Computed values

Calculations on ordered Mg₀.₂₅Zn₀.₇₅O (space group #31) with r²SCAN+rVV10 yield a volume of 11.7 Å^3/atom.
With DFT (PBEsol), we obtain for Rh₃RuAs₁₂ (space group #148) a mean linear thermal expansion coefficient at 300 K (full QHA, PBEsol) of 7.1 10⁻⁶/K and a PBEsol thermal expansion mode cancellation ratio −α_neg/α_pos at 300 K of 1 %.
With r²SCAN+rVV10, we obtain for SrSbI (space group P4/nmm) a lowest plasma energy ħω_p over all polarisations of 0.19 eV, a flat-surface absorptance averaged over the solar spectrum of 47 %, a plasmonic quality factor −ε1/ε2 at 633 nm of 0.20 and a R at 633 nm of 62 %.
Calculations on NaZrO(PO4) (space group C2/c) with r2SCAN meta-GGA yield a volume of 12.8 Å^3/atom.
With PBE+D3, we obtain for NbTaO₅ (space group #31) a calculated density of 5.98 g/cm^3.
With r2SCAN meta-GGA, we obtain for ordered Ba₀.₅Sr₀.₅Tl₃ (space group #123) a ΔHf of -0.30 eV per atom.
With HSE06 hybrid DFT, we obtain for InPb₂LiSe₄ (space group #12) a calculated direct band gap of 1.33 eV.
Calculations on sulvanite-type TaCu₃Se₄ (temperature: 300, bands: hse06, doping: 19) with r²SCAN's bands fitted to HSE06's (with spin-orbit coupling) yield a HSE06+SOC band gap of the bands used (negative for band overlap) of 2.49 eV.
Calculations on CaClF₃ (space group #38) with r2SCAN meta-GGA yield a volume of 17.2 Å^3/atom.
With r²SCAN+rVV10, we obtain for Hg₅CsCl₁₁ (space group #12) a volume of 27.7 Å^3/atom. Measurements on Hg5CsCl11 (C2/m) find a volume of 28.81 Å³/atom (diffraction).
Calculations on Pb₃Sr₅TeBr₁₄ (space group #44) with HSE06+D3 yield a ΔHf of -1.83 eV per atom.
With HSE06 hybrid DFT, we obtain for Sr2ScSbO6 (space group P21/c) a calculated direct band gap of 5.71 eV.